DFT results

A15 vanadium-gallium by MS2 => μ<sub>spin</sub>(V) 0.89 Bohr magnetons
rock salt sodium fluoride by PET-MAD, Reuss's bound at 300 K, on a structure that the potential relaxed and DFT didn't => incompressibility 46 GPa; vs observed: bulk modulus = 48.3 GPa (298 K, ultrasonic pulse superposition)
cadmium(II) telluride, on the r2SCAN+rVV10 structure by r2SCAN+rVV10 with independent particles and HSE06's gap, where absorption reaches 1 per μm => theoretical optical band gap energy 1.61 eV; vs observed: band gap = 1.44 eV
rhombohedral scandium trichloride in R-3 by r2SCAN => V/N 27 Å3/atom; vs observed: volume = 26.11 Å³/atom (293 K, diffraction)
cubic CeSn<sub>3</sub> in Pm-3m by RPBE => C33 80.3 GPa, C44 38.3 GPa, C66 38.3 GPa
rhombohedral YFe<sub>3</sub> in R-3m by r2SCAN+D3 => μ<sub>spin</sub>(Y) 0.52 Bohr magnetons, μ<sub>spin</sub>(Fe) 2.67 Bohr magnetons; vs observed: ordered moment = 1.77 μB (polycrystal, for Fe, 2 K, mean over Fe sites)
cubic spinel zinc gallium oxide by r2SCAN (remark: the highest polar mode's) => zone-center TO phonon frequency 558 cm^-1
monoclinic nickel diphosphide by r2SCAN => V/N 15 Å3/atom; vs observed: volume = 14.50 Å³/atom (diffraction)